crystal  symmetry  system  theory  remark  calculated lowest direct band-gap energy E_dir [eV]  observed
RbCuS  #63  -  DFT-PBEsol  -  1.708  -
InAlSb₂  #115  +2% equibiaxial strain in (001)  mBEEF  -  0.732  -
GeSi₃  #115  sheared by +1.5% between the [100] and [001] axes  DFT-PBEsol  -  0.476  -
InGaN₂  #115  under 5 GPa pressure  B3PW91  -  1.844  In0.5Ga0.5N (alloy, wurtzite, P63mc): band gap 1.75 eV (film, 295 K, optical absorption)
InGaAl2Sb4  P-4m2  at 1 GPa  DFT-PBEsol  -  0.543  -
Ti₂Se₃  #167  -0.5% equibiaxial strain in (0001)  DFT-HSE06  doubtful  0.866  -
B₂NAs  #115  +1.6% axial strain in the [001] direction  CAM-B3LYP  -  3.898  -
SiTe₂  #14  -  HSEsol+SOC  -  1.716  -
chalcopyrite MgSiP2  I-42d  +0.75% shear strain between [100] and [001]  r²SCAN+D4  -  1.613  unstrained MgSiP2 (chalcopyrite, I-42d): band gap 2.34 eV (UV-vis-NIR transmittance)
InGa₂BP₄  #6  -  DFT-PBEsol  -  0.474  -
tetradymite (Bi₂Te₂S)  -  sheared by +2.25% between the [1-100] and [0001] axes  TASK  -  1.074  unstrained Bi2Te2S (R-3m): band gap 0.22 eV (polycrystal, from the Seebeck coefficient against temperature)
AlB2N3  I-4m2  at 4.5 GPa  PBEsol0  -  5.664  -
BAl₄Sb₅  #82  -  HSEsol  -  2.068  -
Mg₃ZnO₄  #12  -  DFT-PBEsol  -  3.641  -
AgGa4AlS8  P-42m  -  DFT-HSE06  -  2.617  -
AgAu₂TeSe₃I  #8  -  DFT-PBEsol  -  0.527  -
Ba₃Sc₄O₉  #148  -  DFT-r2SCAN  -  4.226  -
InAl₂N₃  #119  under 20 GPa pressure  DFT (LDA)  -  2.143  -
NiO₂F₂  #2  -  TASK  -  1.111  -
Tl2ZrCl4IBr  Cm  +3% biaxial strain in the (001) plane  DD-r²SCANH  -  4.705  -
high-temperature hexagonal BaAl₂O₄  -  sheared by +3.6% between the [1-100] and [0001] axes  DFT-HSE06  -  5.841  BaAl2O4 (P63): optical gap 6.5 eV (roughly, at 10 K, by ultraviolet excitation spectroscopy, on a powder)
Sn  #63  -  N12-SX  -  0.469  Sn (Fd-3m): band gap 0 eV (at an unstated temperature)
Li₂MgZnH₆  #146  under 6 GPa pressure  GW (G0W0 from PBE)  -  4.734  -
ScIn₂AlN₄  #65  under 3 GPa pressure  OFR2  -  1.204  -